GLLB-SC gives Ag2Al2SeS3 (C2) (-3% biaxial strain in the (001) plane) a calculated VBM–CBM gap of 3.50 eV. HSE06 predicts that ZnCd3S2Se2 (#156) has a calculated VBM–CBM gap of 1.73 eV. LDA predicts that an atomically thin sheet of MoNbS3Se (biaxially strained in plane by -0.5%) has a calculated VBM–CBM gap of 0.00 eV. LDA gives an atomically thin sheet of GaFeO2Cl2 a calculated VBM–CBM gap of 0.50 eV. In experiments on HfTiO4 (orthorhombic, Pbcn), the optical gap is 3.42 eV (film, annealed, indirect allowed transition, XPS Hf:Ti 0.38:0.62, optical absorption). HSE06 predicts that HfTiO4 (I41md) (+0.75% biaxial strain in the (001) plane) has a calculated VBM–CBM gap of 3.88 eV. HSE06@PBE gives InGaAl2O6 (R3) (+1.6% biaxial strain in the (0001) plane) a calculated VBM–CBM gap of 4.30 eV. r2SCANh gives Ba2MgF6 (P-3m1) a calculated VBM–CBM gap of 6.77 eV. PBEsol predicts that Pd3Mg3As4 (#215) (uniaxial strain ∥ [111]: +1.6%, transverse dimensions constant) has a calculated VBM–CBM gap of 0.00 eV. In the lab, ZnMgO2 (alloy, P63mc) shows a band gap of 4.5 eV (film). HSE06@PBE gives ZnMgO2 (#156) (+1% biaxial strain in (0001), no Poisson relaxation) a calculated VBM–CBM gap of 3.25 eV. Experiment gives GaInS3 (P61) a band gap of 2.73 eV (imaging spectroscopic ellipsometry). PBE predicts that GaInS3 (#155) has a calculated VBM–CBM gap of 0.47 eV. HSEsol gives La2Cl3I3 (#38) (uniaxial strain ∥ [100]: +0.75%) a calculated VBM–CBM gap of 2.73 eV. r²SCAN predicts that Sr2HfSnO6 (C2/m) has a calculated VBM–CBM gap of 4.94 eV. PBE predicts that Sc3BN4 (Pm) has a calculated VBM–CBM gap of 0.75 eV. PBE gives Ru2CaSrO6 (#121) (+3% biaxial strain parallel to (100)) a calculated VBM–CBM gap of 0.00 eV. In experiments on AgBr (Fm-3m) at ambient pressure, the band gap is 2.68 eV (indirect). GW (G0W0@PBE) predicts that rock-salt AgBr (under 6 GPa) has a calculated VBM–CBM gap of 1.76 eV. r²SCAN gives Ga3B2P3Sb2 (#160) a calculated VBM–CBM gap of 0.00 eV. HSE06@PBE predicts that AgRhCs4C4 (#164) has a calculated VBM–CBM gap of 1.64 eV. B3LYP predicts that GaScCu2O4 (#164) has a calculated VBM–CBM gap of 2.96 eV. PBE+D3 gives Ga3AlN2As2 (Cmm2) (-1% biaxial strain in the (001) plane) a calculated VBM–CBM gap of 0.00 eV. LDA predicts that an atomically thin sheet of GeSb2STe3 has a calculated VBM–CBM gap of 0.18 eV. HSE06@PBE predicts that ZrHfO4 (#115) (uniaxial strain ∥ [001]: -1%) has a calculated VBM–CBM gap of 6.22 eV. PBE gives TiHfPb2O6 (#25) a calculated VBM–CBM gap of 2.41 eV. HSE06 gives WCrS4 (P-6m2) a calculated VBM–CBM gap of 0.45 eV. rSCAN predicts that Tl3AsS3 (#160) (+2% biaxial strain parallel to (11-20)) has a calculated VBM–CBM gap of 1.11 eV. Experiment gives AlGaO3 (alloy, R-3c) a band gap of 6.45 eV (film, XPS energy-loss onset). PBE0@PBE predicts that AlGaO3 (#161) (uniaxial strain ∥ [0001]: +2.4%, transverse dimensions constant) has a calculated VBM–CBM gap of 6.17 eV. As measured, WSSe (P3m1) has an optical gap of 1.9 eV (film, 1 layer, 0 K, photoluminescence). HSE06@PBE predicts that WSSe (#164) (-2.4% biaxial strain parallel to (0001)) has a calculated VBM–CBM gap of 1.21 eV. PBE gives ZrSi3O8 (Fmm2) (-3% uniaxial strain along [001], other dimensions held) a calculated VBM–CBM gap of 4.94 eV. HSE06 predicts that Ca2ZrTiO6 (Fm-3m) has a calculated VBM–CBM gap of 4.02 eV. In the lab, Cu2O (phase not stated) shows a band gap of 2.17 eV (2 K, direct). PBE gives Cu2O (#63) a calculated VBM–CBM gap of 0.47 eV. r²SCAN predicts that spinel MgIn2O4 (Fd-3m) has a calculated VBM–CBM gap of 2.59 eV. HSE06@PBE gives AlBi3O6 (#146) a calculated VBM–CBM gap of 3.49 eV. PBEsol gives NiCo8Ti2Ta (#25) a calculated VBM–CBM gap of 0.00 eV.